Calculated properties

| compound | space group | theory | remark | highest-frequency Γ mode without LO–TO splitting [cm^-1] | measured |
|---|---|---|---|---|---|
| CaAg2SiTe4 | I-42m | r²SCAN+rVV10 | has imaginary modes; without LO-TO splitting | 348 | - |
| Nb₂Se₉ | #15 | r²SCAN+rVV10 | without LO-TO splitting | 327 | - |
| ZnBaO₂ | #152 | r2SCAN meta-GGA | without LO-TO splitting | 628 | - |
| NaBaBi | P-62m | r²SCAN+rVV10 | without LO-TO splitting | 173 | - |
| FeNF2 | C2/m | r²SCAN+U+rVV10 | without LO-TO splitting | 2406 | - |
| SrSnVO5 | C2/c | r²SCAN+U | without LO-TO splitting | 820 | - |
| V₃LaSr₂O₉ | #12 | r²SCAN+U | has imaginary modes; without LO-TO splitting | 737 | - |
| Pb₃SI₃Br | #11 | r²SCAN+rVV10 | without LO-TO splitting | 288 | - |
| Fe₄DyBaO₇ | #1 | r²SCAN+U | without LO-TO splitting | 631 | - |
| CuLuSrSe₃ | #63 | r2SCAN meta-GGA | without LO-TO splitting | 188 | - |
| BiAgY₂O₆ | #146 | r2SCAN meta-GGA | without LO-TO splitting | 592 | - |
| VScY₂O₆ | #146 | r²SCAN+U | without LO-TO splitting | 671 | - |
| CrAgP₂Se₆ | #5 | r²SCAN+rVV10 | without LO-TO splitting | 495 | - |
| SrBaSiS₄ | #11 | r²SCAN+rVV10 | without LO-TO splitting | 546 | - |
| Be₁₂Cr | #139 | r2SCAN meta-GGA | without LO-TO splitting | 889 | - |
| AlLiAs₂O₇ | #5 | r2SCAN meta-GGA | without LO-TO splitting | 973 | - |
| PdF2 | Pa-3 | r2SCAN meta-GGA | without LO-TO splitting | 385 | - |
| MoSnScO₆ | #102 | r²SCAN+U | without LO-TO splitting | 793 | - |
| AgKSe | #129 | r²SCAN+rVV10 | without LO-TO splitting | 154 | - |
| Ta3SiC | Cmcm | r2SCAN meta-GGA | without LO-TO splitting | 741 | - |
| NaFe₃S₂O₁₄H₆ | #5 | r²SCAN+U | without LO-TO splitting | 3579 | - |
| AgTaS3 | Cmcm | r2SCAN meta-GGA | without LO-TO splitting | 388 | - |
| Cr₂AlBaO₈ | #1 | r²SCAN+U | has imaginary modes; without LO-TO splitting | 987 | - |
| PaNaRb₂Te₄ | #10 | r²SCAN+rVV10 | without LO-TO splitting | 173 | - |
| TlInS2 | R-3m | r2SCAN meta-GGA | without LO-TO splitting | 280 | - |
| VO₂ | #62 | r²SCAN+U | without LO-TO splitting | 928 | VO2 (low-temperature phase, P21/c): highest zone-centre phonon = 710 cm⁻¹ (infrared-active, E perpendicular to a_m, infrared spectroscopy) |
| RuAgF₅ | #15 | r2SCAN meta-GGA | has imaginary modes; without LO-TO splitting | 629 | - |
| TaAgF₆ | #163 | r2SCAN meta-GGA | without LO-TO splitting | 686 | - |
| spinel Sn₃N₄ | #227 | r2SCAN meta-GGA | without LO-TO splitting | 740 | - |
| scheelite-type YAsO₄ | #88 | r2SCAN meta-GGA | without LO-TO splitting | 828 | YAsO4 (I41/amd): highest zone-centre phonon = 896 cm⁻¹ (Raman) |
| SmAsSe | #129 | r2SCAN meta-GGA | has imaginary modes; without LO-TO splitting | 181 | - |
| Ca3Te2Se | Immm | r²SCAN+rVV10 | without LO-TO splitting | 200 | - |